Calculated properties

* Mg7Gd6Cu16 [Fm-3m]: PBE+U atomic volume 18.1 Å³/atom
* Hg2SeTe [P3m1], P = 8 GPa: GGA-PBEsol atomic volume 28.0 Å³/atom
* Ga7YP8 [P3m1]: r²SCAN atomic volume 21.7 Å³/atom
* Pb2ZrNbO6 [P4/mmm]: MACE-MPA-0 (machine-learned potential) atomic volume 14.4 Å³/atom
* GeSi3O8 [P321]: rigid-ion Morse (force field) atomic volume 17.5 Å³/atom
* 2H-AgGaO2 [P63/mmc]: LDA+U atomic volume 11.5 Å³/atom [expt.: AgGaO2 (Pna21): volume = 13.59 Å³/atom (293 K, diffraction)]
* L12 Fe3Pt, P = 12 GPa: MACE-MPA-0 (machine-learned potential) atomic volume 12.3 Å³/atom [expt.: Fe3Pt (Pm-3m) at ambient pressure: volume = 14.49 Å³/atom (diffraction)]
* CaB2SnO6 [R-3], at 6 GPa: GGA-PBEsol atomic volume 10.5 Å³/atom [expt.: CaB2SnO6 (R-3) at ambient pressure: volume = 10.96 Å³/atom (diffraction)]
* La2CoNiBi [Pbam]: GGA-PBE atomic volume 23.8 Å³/atom
* Mo3ScN [Pm-3m], P = 1.5 GPa: PET-OMAD-S (machine-learned potential) atomic volume 14.1 Å³/atom
* pentlandite nonacobalt octasulfide, (001)-plane biaxial strain: +1.5%: MACE-MPA-0 (machine-learned potential) atomic volume 14.1 Å³/atom [expt.: unstrained Co9S8 (Fm-3m): volume = 14.39 Å³/atom (diffraction)]
* Hf3Nb2N5 [R-3m], [1-100] axis strained uniaxially by +0.5%: r²SCAN atomic volume 11.2 Å³/atom